Calculated properties

Within DFT (PBE), FeNi2O4 (I41/amd) (remark: doubtful) is found to have a cell length a of 5.735 Å and a length of lattice vector c of 8.110 Å. Within DFT (PBEsol), substitutional Bi on the Si site (site 4 of 4) in Ti<sub>3</sub>PdSi<sub>4</sub> (Pm) (25% Bi) is found to have an average DOS within approximately ±0.4 eV of the Fermi level of 0.558 states/eV per atom. Substitutional As on the Sn site (site 2 of 2) in SnGe<sub>4</sub> (Cm) (1 in 6) was studied in DFT (PBEsol), where its cell length a equals 7.159 Å, its lattice constant b equals 4.129 Å, its length of lattice vector c equals 17.10 Å, its mean dopant-site bond length (CN = 4) equals 2.503 Å and its relative variation of the volume per atom equals -0.660 %. Within DFT (PBE), NiCuAl (P3m1) is found to have a V/N of 12.6 A^3/atom. Within DFT (PBEsol), substitutional Zn on the Ga site (site 2 of 2) in YScGa<sub>4</sub>N<sub>6</sub> (Cm) (8.33% Zn) is found to have a cell length a of 5.810 Å, a lattice constant b of 10.10 Å, a length of lattice vector c of 5.193 Å, a mean dopant-site bond length (CN = 4) of 2.001 Å and a relative variation of the volume per atom of 0.204 %. CdMnTe2 (R3m) was studied in DFT (PBE) (remark: not the ground state), where its highest spin magnetic moment among all atomic sites equals 4.303 Bohr magnetons. Within DFT (PBE), the (10-10) face of trigonal indium gallium aluminum oxide (InGaAl2O6) (No. 164) (5.5 Å thin film) is found to have a calculated lowest direct band-gap energy E<sub>dir</sub> of 1.747 eV. Within DFT (r2SCAN), SiGe (P1) is found to have a cell length a of 3.927 Å, a lattice constant b of 6.792 Å and a length of lattice vector c of 10.38 Å. Within DFT (PBEsol), the (110) surface of rock-salt PbTe (Fm-3m) (18.2 Å film) is found to have a mean nearest-neighbour (NN) spacing of 3.078 Å, a slab thickness d between the centres of the outermost atoms of 16.16 Å and a minimum distance between any two atoms of 3.039 Å. Within DFT (PBEsol), tetragonal perovskite SrZrO<sub>3</sub> is found to have a static dielectric constant κ of 50.0. Measurements on SrZrO3 (Pnma) find a static permittivity of 30 (ceramic, at 11 GHz). Au was studied in RPBE, where its average DOS within approximately ±0.4 eV of the Fermi level equals 0.318 states/eV per atom, its Voigt–Reuss–Hill shear modulus equals 16.16 GPa, its Hill-averaged Young's modulus equals 46.43 GPa, its elastic stiffness coefficient c<sub>11</sub> equals 135.5 GPa, its elastic stiffness coefficient c<sub>12</sub> equals 115.9 GPa and its elastic stiffness coefficient c<sub>44</sub> equals 22.62 GPa. Experimentally, it has a shear modulus of 27 GPa (fcc), a Young's modulus of 80 GPa (fcc, 293 K), a C11 of 186 GPa (fcc, single crystal, 298 K), a C12 of 157 GPa (single crystal, 298 K, adiabatic) and a C44 of 42 GPa (fcc). D023 HfAl<sub>3</sub> (I4/mmm) was studied in DFT (PBE), where its cell length a equals 4.004 Å, its length of lattice vector c equals 17.21 Å, its density ρ equals 6.247 g/cm^3, its mean nearest-neighbour (NN) spacing equals 2.832 Å and its minimum distance between any two atoms equals 2.831 Å. Measurements on HfAl3 (I4/mmm) find a = 3.89 Å (TiAl3 type (DO22), high-temperature form) and a density of 6.31 g/cm³ (X-ray). Ru2CoPtAl4 (P4/mmm) was studied in PET-OMat-S (machine-learned potential) (remark: without LO-TO splitting), where its maximum zone-center phonon frequency (no LO-TO splitting) equals 385 1/cm. A 2D slab of Bi<sub>2</sub>Sb<sub>2</sub>Se<sub>3</sub>STe<sub>2</sub> (Pm) (2 layers) was studied in PBE+D4 (remark: doubtful), where its ionisation energy equals 5.27 eV. A 2D slab of WSSe (Cm) (1 layer) was studied in HSE06@PBE, where its calculated band-gap energy equals 2.23 eV. Experiment gives WSSe (P3m1) an optical gap of 1.84 eV (film, 1 layer, photoluminescence band centre). Within DFT (r2SCAN), the (001) surface of δ′-Ti<sub>2</sub>N (11.0 Å film) is found to have a work function φ of 3.58 eV. The (110) surface of rock-salt PbSe (4.4 Å film) was studied in DFT (PBE), where its ionisation energy equals 4.80 eV. A 2D slab of BiSbSe<sub>2</sub>Te (R3m) (3 layers) was studied in PET-OMat-S+D3(BJ) (machine-learned potential), where its cleavage energy E<sub>cl</sub> equals 0.38 J/m2. Within WC, a neutral Sr vacancy in tetragonal SrTiO<sub>3</sub> (I4/mcm) (40-atom cell, from the pure elements) (remark: doubtful: it includes the strain energy of another functional's geometry) is found to have an E<sub>f</sub> of 8.87 eV. The (10-10) surface of wurtzite ZnO (P63mc) (5.6 Å film) was studied in DFT (PBE), where its surface energy equals 1.01 J/m2. Within DFT (PBEsol), the (100) surface of LaSbTe (P4/nmm) (11.1 Å film) is found to have a calculated band-gap energy of 0.00 eV. A (11-20)-cut slab of BaSrO<sub>2</sub> (about 8 Å thick ({110} on the underlying cubic axes), with Mg for the outermost Ba) was studied in DFT (PBE), where its ionisation energy equals 3.79 eV. Within DFT-LDA, neutral interstitial C in Ti<sub>2</sub>C (Fd-3m) (24-atom cell) is found to have an average DOS within approximately ±0.4 eV of the Fermi level of 0.516 states/eV per atom. GeSiO4 (P21/c) was studied in PBEsol+D3(BJ), where its calculated band-gap energy equals 3.00 eV. WTiO4 (Pmmm) was studied in AM05, where its calculated band-gap energy equals 0.00 eV. Within rev-vdW-DF2, a neutral H interstitial in 1T-PtTe<sub>2</sub> (27-atom cell, Te-rich) (remark: doubtful: it includes the strain energy of another functional's geometry) is found to have an E<sub>f</sub> of 1.01 eV. Within DFT (r2SCAN), substitutional Fe on the Co site (site 1 of 2) in LiCo<sub>2</sub> (P6<sub>3</sub>/mmc) (1 in 24) (remark: doubtful: it includes the strain energy of another functional's geometry) is found to have a substitution energy E<sub>sub</sub> of 0.02 eV. Within DFT (PBEsol), substitutional Pb on the In site (next to 1 As and 3 Sb) in In<sub>2</sub>AlAsSb<sub>2</sub> (P3m1) (under +2% of biaxial strain in the (0001) plane (on the ordered crystal's own axes), 1 in 8) is found to have a cell length a of 4.516 Å, a length of lattice vector c of 10.81 Å, a mean dopant-site bond length (CN = 4) of 2.875 Å and a relative variation of the volume per atom of 0.960 %. The (11-20) surface of PtCuAl<sub>3</sub> (P3m1) (8.5 Å film) was studied in PET-MAD-S 1.6 (machine-learned potential), where its surface energy equals 1.42 J/m2. Within DFT (PBE), CaCO<sub>3</sub> (Pnma) is found to have a calculated band-gap energy of 4.71 eV. The (100) surface of Cd<sub>2</sub>ZnS<sub>2</sub>Se (I-4m2) (8.1 Å film) was studied in TPSS (remark: doubtful: it includes the strain energy of another functional's geometry), where its surface energy equals 0.29 J/m2. ScAl<sub>2</sub>BiO<sub>6</sub> (R3) was studied in DFT (PBEsol), where its elastic stiffness coefficient c<sub>33</sub> equals 243.1 GPa, its elastic stiffness coefficient c<sub>44</sub> equals 89.55 GPa, its highest phonon frequency at q = 0 for the cell used in the calculation equals 716.4 1/cm, its E<sub>mix</sub> (ref. Sc<sub>3</sub>BiO<sub>6</sub> and Al<sub>3</sub>BiO<sub>6</sub>, both R3) equals -38.27 meV/atom, its Poisson's ratio (Hill) equals 0.260 and its v<sub>L</sub> (polycrystal) equals 6.778 km/s.